Computed values

According to r2SCAN+SOC, the (010) surface plane of CuAu4Pd3 [C2/m, No. 12] (film thickness 8.0 Å) has a density of states within about 0.2 eV of the Fermi level of 0.492 states/eV per atom.
According to MACE-MPA-0 (machine-learned potential), Ag substituting for Si in Cu2ZnSiSe4 [Pmn21] (1 in 4) has a substitution energy of 1.74 eV.
At the PBEsol level, a neutral lead antisite on the uranium site (Pb_U) in L12 Pb3U (32-atom simulation cell) (remark: not the ground state) shows a mean outward shift of the defect site's first shell of neighbours of 0.017 Å and a largest shift of a host atom of 0.017 Å.
At the HSE06 level, the (110) surface of PbSn2SSe2 [I4/mmm] (11.8 Å film) shows a calculated band gap of 0.92 eV.
According to PBEsol, Ru2LaSiAs [I4mm, No. 107] has a volume of 17.7 Å³/atom.
At the r2SCAN level, the (110) surface of MnP-type IrSi [Pnma] (7.0 Å film) shows a work function of 4.91 eV. In the lab, IrSi (Pnma) shows a work function of 5.08 eV (photoemission in UHV).
According to HSE06, Ca2Pd4InSn [P-3m1] has a density of states within about 0.4 eV of the Fermi level of 0.374 states/eV per atom.
According to PBEsol, a neutral vacant hafnium site (Va_Hf) in CrZr2HfN4 [I-4m2, No. 119] (relative to the pure elements, supercell of 32 atoms) has a formation energy of 3.71 eV.
According to BEEF-vdW, the (100) surface plane of Zn2WTi5 [I4/mmm, No. 139] (film thickness 4.5 Å) has a work function of 4.31 eV.
At the PBEsol level, Ca3ScNBi2 [Immm] shows a volume of 24.4 Å³/atom.
According to HSE06, the (100) surface plane of AgScTe2 [P-421m, No. 113] (film thickness 13.4 Å) has a calculated band gap of 1.16 eV.
According to vdW-DF-cx, a neutral vacant selenium site (Va_Se) in FeRb2Se2O6 [R-3m, No. 166] (relative to the pure elements, supercell of 44 atoms) (remark: doubtful: it includes the strain energy of another functional's geometry) has a formation energy of -0.26 eV.
At the r2SCAN level, Se substituting for Ag in AgGaTe2 [I-42d] (1 in 8) (remark: doubtful: a label or description may not fit the structure that was computed) shows a mean distance from the doped site to its 4 nearest neighbours of 2.970 Å.
At the HSE06 level, cobalt substituting for iridium (Co_Ir) (4-fold site) in GaIr5Mg2B2 [P4/mbm, No. 127] (1 in every 20 substituted) (remark: doubtful: it includes the strain energy of another functional's geometry) shows a substitution energy of 1.02 eV.
At the r2SCAN level, arsenic substituting for germanium (As_Ge) in Sc10Ge3Te3 [P31m, No. 157] (1 in every 9 substituted) shows a lattice constant a of 8.220 Å, a lattice constant c of 5.812 Å, a mean distance from the doped site to its 11 nearest neighbours of 3.037 Å and a change in volume per atom of -0.160 %.
According to rVV10, CrNbS5 [P21/m, No. 11] has a magnetic moment of 0.36 μB/atom.
According to PBEsol, Zn2Au2PtPd3 [I4mm, No. 107] has a formation energy of -0.35 eV/atom.
According to r2SCAN, chromium substituting for molybdenum (Cr_Mo) in cubic MoBaO3 (1 in every 8 substituted) (remark: doubtful: the cells may be in different spin or electronic states, so their differences needn't come from the stated change) has a substitution energy of -1.51 eV.
According to PBEsol, the (11-20) surface plane of Al3CuNi [R3m, No. 160] (film thickness 6.9 Å) (remark: doubtful) has a density of states within about 0.2 eV of the Fermi level of 0.469 states/eV per atom.
According to TM, gold substituting for rhodium (Au_Rh) (next to 3 Ge and 8 Zn) in Zn4Rh2GeSi [P-6m2, No. 187] (1 in every 8 substituted) (remark: doubtful: it includes the strain energy of another functional's geometry) has a substitution energy of 1.52 eV.
According to HSE06, the (110) surface of MnFe3Ni2 [P4mm] (8.0 Å film) (remark: doubtful) has a work function of 4.48 eV.
At the HISS level, the (10-10) surface plane of GaMo2C MAX phase [P63/mmc, No. 194] (film thickness 5.3 Å) (remark: doubtful: it includes the strain energy of another functional's geometry) shows a surface energy of 2.72 J/m2.
According to HSE06, the (0001) surface plane of Lu2O3 [R-3c, No. 167] (film thickness 7.4 Å) has a calculated band gap of 3.56 eV. As measured, bulk Lu2O3 (Ia-3) has a band gap of 5.5 eV.
According to r2SCAN, a neutral chromium antisite on the niobium site (Cr_Nb) in CrNb [Pm-3m, No. 221] (32-site supercell, μ_Cr at the Cr-rich limit) has a formation energy of 1.06 eV.
According to vdW-DF3-opt1, GaAlP2Te4Se4 [P1, No. 1] (remark: doubtful: it relaxed to a cell whose proportions differ from the given one's by over 8%) has a calculated band gap of 0.33 eV.
At the r2SCAN level, the (110) surface plane of MgSO4 [I41/amd, No. 141] (film thickness 4.7 Å) shows an ionization potential of 8.30 eV.
At the LDA level, Sb substituting for Sn in Zr3Ti3Sn2Si [P-62m] (25% Sb) shows a density of states within about 0.4 eV of the Fermi level of 0.615 states/eV per atom.
According to PBEsol+D3(BJ), the (11-20) surface plane of ordered Mg0.25Hg0.75Te [R3m, No. 160] (film thickness 11.5 Å) has a calculated band gap of 1.00 eV.
At the GW (G0W0@r2SCAN) level, PbFI [P4/nmm, No. 129] shows a calculated smallest direct gap of 2.943 eV.
At the HSE06 level, the (100) surface plane of Ag5Pt6 [C2/m, No. 12] (film thickness 22.1 Å) (remark: doubtful: it includes the strain energy of another functional's geometry) shows a surface energy of 1.69 J/m2.
At the optB88-vdW level, CuRb4CsSb2 [R-3m, No. 166] shows a formation energy of -0.51 eV/atom.
At the r2SCAN level, HfCo6Ge4 [P-6m2, No. 187] shows a volume of 12.6 Å³/atom.